LiNbO3-type magnesium metasilicate was studied in DFT (PBE), where its ε$_s$ equals 13.9. In the lab, MgSiO3 (enstatite, Pbca) shows a static permittivity of 8.23 (natural mineral).
zinc-blende aluminium nitride was studied in PBE+D3, where its ε$_s$ equals 8.3. In the lab, AlN (F-43m) shows a static permittivity of 8.07 (film, from the ellipsometric dielectric function).